Simulation summary

According to PBEsol, ordered Ta0.5Nb0.5As0.5P0.5 [Imm2, orthorhombic] (biaxially strained by +1.5% in the (001) plane, cell otherwise fixed) (remark: doubtful: the average over energy may be far from the value at the Fermi level itself, and can even change the other way) has a D(E) averaged from about 0.2 eV below to about 0.2 eV above EF of 0.176 states/eV per atom.
According to SevenNet-0 (machine-learned potential), BaNi2GeAs [C2/m, monoclinic] (remark: without LO-TO splitting) has a highest Γ-point phonon frequency of 247 cm-1.
At the MACE-MPA-0 (machine-learned potential) level, Co2GaAl2 [P3m1] shows a G_Hill of 69.69 GPa, a Young's modulus E in the Hill approximation of 177.5 GPa, an elastic modulus C11 of 212.6 GPa, an elastic modulus C12 of 82.18 GPa, an elastic modulus C13 of 77.30 GPa and an elastic modulus C33 of 285.3 GPa.
At the optB88-vdW level, Ca4PBiO [I4mm, tetragonal] shows a mean atomic volume of 24.4 Å3/atom.
According to PBE0@PBE, CuPt-ordered Ga2PAs [R3m] (+1% biaxial strain in the (0001) plane) has a calculated lowest direct band-gap energy E_dir of 2.301 eV. When GaP0.5As0.5 (alloy, F-43m) is measured, the smallest direct gap is 2.04 eV (polycrystal, 1e+17 carriers per cm³, 300 K, electroreflectance).
At the PBE level, Sc5AlN6 [C2/m, monoclinic] (+1% (001) biaxial strain) shows an E(ε) − E(0) of 2.706 meV atom⁻¹ and a mean in-plane stress (negative in compression) of 4.270 GPa.
According to PET-MAD-S 1.6+D3(BJ) (machine-learned potential), ordered Zr0.25Ti0.75O2 [C222, orthorhombic] (+1.6% (010) biaxial strain) has a mean atomic volume of 12.1 Å3/atom.
According to PBEsol, D022 TiAl3 [I4/mmm] has a mean atomic volume of 15.6 Å3/atom.
According to HSE06@PBE, a sheet of Sb3GaSe4Te2 (+0.5% biaxial strain in its plane) has a calculated lowest direct band-gap energy E_dir of 0.903 eV.
According to PBE, ErCoGa5 [P4/mmm] has a calculated E_gap of 0.00 eV.
At the PBE level, an atomically thin sheet of Pt4Tl2Bi3Br3 (fixed Pt4Tl2Bi3I3 cell) (remark: doubtful) shows an electron affinity of 3.78 eV.
At the PBE level, BaPI [Cc] (+2.4% biaxial strain in the (010) plane, other dimensions held) shows an E(ε) − E(0) of 8.092 meV atom⁻¹ and a mean in-plane stress (negative in compression) of 1.376 GPa.
At the PBEsol level, an atomically thin sheet of TiSe2 (titanium diselenide) shows a WF of 5.34 eV.
According to GW (G0W0@PBE), wurtzite aluminum antimonide [P6_3mc, hexagonal] has a calculated E_gap of 1.68 eV. Measurements on AlSb (F-43m) find a band gap of 1.6 eV (300 K).
According to PBEsol, Hf2TiSiO8 [I-4m2, tetragonal] has a mean atomic volume of 11.3 Å3/atom.
According to LAK, ordered Sr0.5Ca0.5TiO3 [Cmcm, orthorhombic] has a calculated E_gap of 2.63 eV.
According to HSE06, Bi2SbSe3 [P3m1, trigonal] has a calculated E_gap of 0.00 eV.
According to PBE0, PbBi2TiO6 [R3, rhombohedral] has a calculated E_gap of 3.70 eV.
According to r²SCAN, 3R-gallium(II) selenide (biaxially strained by +2.4% in the (0001) plane, cell otherwise fixed) has an electron effective mass of 0.13 m0. Experimentally, unstrained GaSe (hexagonal, P63/mmc) has an electron mass of 1.6 m_e (along c).
At the LDA level, CuFeV4O12 [P-1, triclinic] shows an enthalpy of formation of -2.25 eV atom⁻¹.
According to PBEsol, W2MoSi6 [Fmmm, orthorhombic] (-1.5% axial strain in the [001] direction) has an a of 4.534 angstrom, a lattice constant b of 7.840 angstrom, a c-axis lattice parameter of 13.38 angstrom, a density of 8.831 g/cm³, a mean nearest-neighbour (NN) spacing of 2.576 angstrom and a minimum distance from Mo to its nearest neighbors of 2.576 angstrom.
According to PBE, Cd2AsI [R-3m, rhombohedral] has a D(E) averaged from about 0.2 eV below to about 0.2 eV above EF of 0.242 states/eV per atom and a Fermi-surface average of vF of 5.749 10⁵ m/s.
According to GW (G0W0@PBE), MgZn3O4 [Amm2] has a calculated lowest direct band-gap energy E_dir of 2.798 eV. Experimentally, Mg0.25Zn0.75O (alloy, wurtzite, P63mc) has a band gap of 3.8 eV (film, 300 K, optical absorption).
According to PBE+D3(BJ), InGaSeTe [P-3m1] (+2% biaxial strain in the (0001) plane) (remark: without LO-TO splitting) has a highest Γ-point phonon frequency of 239 cm-1.
According to EAM (force field), NiAgCu2 [I-4m2, tetragonal] (+1.2% axial strain in the [110] direction) has an E(ε) − E(0) of 0.299 meV atom⁻¹ and a σ (uniaxial, tension positive) of 0.550 GPa.
According to PBEsol, ordered SrHf0.5Ti0.5O3 [I4/m, tetragonal] (-3% (001) biaxial strain) has an a of 5.432 angstrom, a c-axis lattice parameter of 8.208 angstrom, a density of 6.822 g/cm³, a mean nearest-neighbour (NN) spacing of 2.070 angstrom, a minimum distance from O to its nearest neighbors of 1.912 angstrom and a longest O bond length in the first coordination shell of 2.085 angstrom.
According to PET-OMAD-S (machine-learned potential), SrAgBi [P6_3/mmc, hexagonal] has an enthalpy of formation of -0.62 eV atom⁻¹.
At the r²SCAN level, TiWO5 [Pmn2_1, orthorhombic] (remark: doubtful: it includes the strain energy of another functional's geometry) shows an enthalpy of formation of -2.63 eV atom⁻¹.
At the PBE level, ordered K0.8Na0.2Cl [R-3m, rhombohedral] (+2.4% (0001) biaxial strain) shows an a of 4.512 angstrom, a c-axis lattice parameter of 53.12 angstrom, a density of 1.897 g/cm³, a mean nearest-neighbour (NN) spacing of 3.133 angstrom, a minimum distance from K to its nearest neighbors of 3.188 angstrom and a longest K bond length in the first coordination shell of 3.190 angstrom.
At the RPBE+D3 level, B2AsSb [P-4m2] (remark: without LO-TO splitting) shows a highest Γ-point phonon frequency of 664 cm-1.
According to r²SCAN+rVV10, MnFeCo3Ni3 [P4mm, tetragonal] has a mean atomic volume of 11.1 Å3/atom.
At the PBE+D3(BJ) level, ordered Ga0.5Al0.5Sb [Pmc2_1, orthorhombic] (+1.8% [100]/[010] shear strain) shows a calculated E_gap of 0.30 eV.